First-principles data

With GGA-PBE, we obtain for a (11-20)-oriented Zr2RuFeSe2 surface [R3m] (4.2 Å film) (remark: doubtful: the gap is so narrow that the bands may be crossed or inverted) a calculated E_g (direct) of 0.177 eV.
With MS2, we obtain for a (10-10)-oriented wurtzite AlP surface (10.0 Å film) a calculated E_g (direct) of 2.431 eV. In experiments on bulk AlP (zincblende, F-43m), the smallest direct gap is 3.63 eV (4 K, optical).
With PBEsol0, we obtain for MgSn2GeO4 [Pm] a calculated E_g (direct) of 3.547 eV.
With PBEsol+D3(BJ), we obtain for an isolated sheet of CuGaBr4 [P2/m] (2 layers) a calculated E_g (direct) of 0.258 eV.
With HSEsol, we obtain for a (1 1 0)-oriented zinc-blende CuCl surface [F-43m] (17.3 Å film) (remark: doubtful: the cells may differ in a second way, such as a distortion that only some of them made, so their differences needn't come from the stated change) a calculated E_g (direct) of 3.114 eV. In the lab, bulk CuCl (F-43m) shows a band gap of 3.3 eV (at the zone centre).
Calculations on a (0 0 1)-oriented diamond-cubic Ge surface (10.0 Å film, hydrogen-capped) with GGA-PBEsol yield a calculated E_g (direct) of 1.091 eV.
With GGA-PBEsol, we obtain for the (10-10) surface of wurtzite SiGe [P63mc] (13.6 Å film, hydrogen-capped) a calculated E_g (direct) of 0.617 eV.
With HSE06@PBE, we obtain for the (001) surface of rutile ZnF2 [P42/mnm] (4.8 Å film) a calculated E_g (direct) of 6.313 eV. Experiment gives bulk ZnF2 (P42/mnm) a band gap of 7.0 eV.
Calculations on the (100) surface of BaBiO2Cl [Cmcm] (11.6 Å film) with GGA-PBE yield a calculated E_g (direct) of 1.806 eV. Experiment gives bulk BaBiO2Cl (Cmcm) a band gap of 3.71 eV (powder, UV-vis diffuse reflectance).
With PBE0, we obtain for a (11-20)-oriented Sc2CSe surface [R3m] (9.5 Å film) a calculated E_g (direct) of 2.197 eV.
Calculations on a (11-20)-oriented CdHgS2 surface [P3m1] (4.2 Å film) with HSE06@PBE yield a calculated E_g (direct) of 2.734 eV.
With PBE0@PBE, we obtain for BiSb [R3m] a calculated E_g (direct) of 0.960 eV.